First-principles data

r2SCAN run on NaY11C6 (space group R-3m) finished: cell volume per atom = 23.4 Å^3/atom
PBEsol run on La2AlIrO6 (space group P21/c) finished: cell volume per atom = 11.6 Å^3/atom
rev-vdW-DF2 run on PdPt2RhSe4I2F2 (space group P1) finished: cell volume per atom = 24.1 Å^3/atom
r2SCAN run on LiAlGeSiN4 (space group I-4) finished: cell volume per atom = 10.2 Å^3/atom
r2SCAN+U run on V3(PO4)2 (space group Cmce) finished: cell volume per atom = 10.3 Å^3/atom
r2SCAN+rVV10 run on Ra(NO3)2 (space group Pnma) finished: cell volume per atom = 14.8 Å^3/atom
r2SCAN run on Ce3BiGe4O16 (space group C2) finished: cell volume per atom = 12.1 Å^3/atom
r2SCAN run on TiNi (space group Pnma) finished: cell volume per atom = 13.4 Å^3/atom; vs measured: TiNi (P21/m): volume = 13.64 Å³/atom (diffraction)
r2SCAN+rVV10 run on Zn2Ge2Te5 (space group P-3m1) finished: cell volume per atom = 28.6 Å^3/atom
r2SCAN run on SnSiS4 (space group I-4) finished: cell volume per atom = 25.5 Å^3/atom
r2SCAN+rVV10 run on SnMoO4F2 (space group P-1) finished: cell volume per atom = 13.9 Å^3/atom
r2SCAN run on RbTi4N5 (space group R-3m) finished: cell volume per atom = 11.1 Å^3/atom